Rb2CaNiF6 (space group Fm-3m), neutral Ca-on-Rb antisite, 30-atom cell by PBEsol => computed largest gap near EF 0.913 eV, computed energy of the lowest unoccupied state relative to the highest occupied state 0.000 eV
TlRbBr₃ (space group R3̄, No. 148), substitutional Zn impurity at the Tl site (site 1 of 2), substitution level 1/6 by BEEF-vdW => computed largest gap near EF 1.258 eV, computed energy of the lowest unoccupied state relative to the highest occupied state 0.000 eV
ordered AlP₀.₆₂₅Sb₀.₃₇₅ (space group Amm2, No. 38) by HSE06 => computed largest gap near EF 1.296 eV, computed energy of the lowest unoccupied state relative to the highest occupied state 1.296 eV
BiNbO4 (space group P-1), Si substituting for O (site 6 of 8), 1 in 16 by HSE06 => computed largest gap near EF 1.555 eV, computed energy of the lowest unoccupied state relative to the highest occupied state 1.555 eV; vs experimental value: BiNbO4 (P-1): optical gap = 3.36 eV (at an unstated temperature, by diffuse reflectance, on a polycrystal)
M-carbon (C), neutral lattice vacancy (site 3 of 4), 32 atoms per supercell by PBEsol => computed largest gap near EF 1.658 eV, computed energy of the lowest unoccupied state relative to the highest occupied state 0.000 eV; vs experimental value: undoped C (diamond, Fd-3m): band gap = 5.5 eV (300 K)
ordered Ga₀.₇₅Al₀.₂₅Sb (space group P4̄m2, No. 115), substitutional In impurity at the Ga site (site 1 of 2), substitution level 1/12 by HSE06 => computed largest gap near EF 0.951 eV, computed energy of the lowest unoccupied state relative to the highest occupied state 0.951 eV
M-type TaGdO₄, substitutional La impurity at the Gd site, substitution level 1/4 by SOGGA => computed largest gap near EF 3.497 eV, computed energy of the lowest unoccupied state relative to the highest occupied state 3.497 eV
CdZn2O3 (space group Cc) by r2SCAN+D3(BJ)-ATM => computed largest gap near EF 0.572 eV, computed energy of the lowest unoccupied state relative to the highest occupied state 0.572 eV
Ta₂Ba₄O₉ (space group P6₃/m, No. 176), substitutional Ca impurity at the Ta site, substitution level 1/4 by HSE06 (remark: doubtful: the run may have ended in a false, metastable or unconverged electronic or spin state) => computed largest gap near EF 1.951 eV, computed energy of the lowest unoccupied state relative to the highest occupied state 0.503 eV, total spin moment ms of the cell 1 Bohr magnetons, largest single-site spin moment (m_max) 0.321 Bohr magnetons
VAg₃S₃Se (space group R3m, No. 160), neutral Ag interstitial, 32 atoms per supercell by PBEsol => computed largest gap near EF 0.578 eV, computed energy of the lowest unoccupied state relative to the highest occupied state 0.000 eV
Sc₂S₂BrI (space group Pmm2, No. 25), substitutional Se impurity at the Br site, substitution level 1/4 by MS1 => computed largest gap near EF 1.447 eV, computed energy of the lowest unoccupied state relative to the highest occupied state 0.489 eV
YScO3 (space group Pnma) by B3LYP => computed largest gap near EF 6.547 eV, computed energy of the lowest unoccupied state relative to the highest occupied state 6.547 eV; vs experimental value: YScO3 (phase not stated): band gap = 5.8 eV (film, co-sputtered on Ge)